First-principles data

## SnCa3Cl2 [Immm, #71]
r2SCAN+rVV10 results
volume per atom: 28 A^3/atom

## ZnMgKBr5 [C2/c, #15]
r2SCAN+rVV10 results
volume per atom: 30 A^3/atom

## Cs2Hg(NO3)2 [C2/m]
r²SCAN results
volume per atom: 21 A^3/atom

## Ni4Bi3LaO12 [P1, #1]
r2SCAN+U results
volume per atom: 12 A^3/atom

## B2 silver(I) fluoride
r²SCAN results
volume per atom: 13 A^3/atom
experiment: AgF (Fm-3m): volume 14.89 Å³/atom (diffraction)

## AuSc3N [C2/c, #15]
r²SCAN results
volume per atom: 17 A^3/atom

## Na3B3O8H4 [Cc, #9]
r²SCAN results
volume per atom: 9 A^3/atom
experiment: volume 9.50 Å³/atom (293 K, diffraction)

## MnInBF6 [C2, #5]
r2SCAN+U results
volume per atom: 18 A^3/atom

## PbNi(SeO4)2 [R-3]
r2SCAN+U results
volume per atom: 13 A^3/atom

## Zn11AuY [C2/m, #12]
r²SCAN results
volume per atom: 16 A^3/atom

## manganese monogermanide (MnGe) [P6_3/mmc, #194]
r²SCAN results
volume per atom: 16 A^3/atom

## Ba4La4Cu4O18B3 [Pmm2, #25]
r²SCAN results
volume per atom: 14 A^3/atom

## Sc2RhAl [Fm-3m]
r²SCAN results
volume per atom: 18 A^3/atom

## LaAu11Zn [C2/m]
r²SCAN results
volume per atom: 19 A^3/atom

## C8H5CrNO3 [P2_1/c, #14]
r2SCAN+rVV10 results
volume per atom: 11 A^3/atom

## GaTa4C2S [P-6m2, #187]
r²SCAN results
volume per atom: 14 A^3/atom

## InAgCa3 [Cmcm, #63]
r²SCAN results
volume per atom: 30 A^3/atom

## CuTi4N2 [Cmcm, #63]
r²SCAN results
volume per atom: 12 A^3/atom

## CaNi2(P2O7)2 [P1]
r2SCAN+U results
volume per atom: 12 A^3/atom

## Ti5Pd4Pt [P4/mmm]
r²SCAN results
volume per atom: 15 A^3/atom

## RhNaK2Br6 [P2_1/c, #14]
r2SCAN+rVV10 results
volume per atom: 29 A^3/atom

## CoFe2Mn [I4/mmm, #139]
r²SCAN results
volume per atom: 12 A^3/atom

## SnCuPd4 [C2/m, #12]
r²SCAN results
volume per atom: 15 A^3/atom

## ordered Rb1.5Na0.5US3 [C2/m, #12]
r2SCAN+rVV10 results
volume per atom: 28 A^3/atom

## Mn4NbTi5 [P4/mmm, #123]
r²SCAN results
volume per atom: 14 A^3/atom

## C15H12BrN3O [P-1, #2]
r2SCAN+rVV10 results
volume per atom: 10 A^3/atom

## C12H10N4O2 [C2/c]
r2SCAN+rVV10 results
volume per atom: 9 A^3/atom

## CuPt4Ba2Ge3 [P-4m2, #115]
r²SCAN results
volume per atom: 21 A^3/atom

## In2Zn2Au4Sc3 [P-3m1, #164]
r²SCAN results
volume per atom: 20 A^3/atom

## Cu2CoSc5 [Pbam, #55]
r²SCAN results
volume per atom: 18 A^3/atom

## PdBa3As [P2_1/c, #14]
r2SCAN+rVV10 results
volume per atom: 36 A^3/atom

## ordered Y3SnTe0.5Se1.5 [C2/m, #12]
r2SCAN+rVV10 results
volume per atom: 27 A^3/atom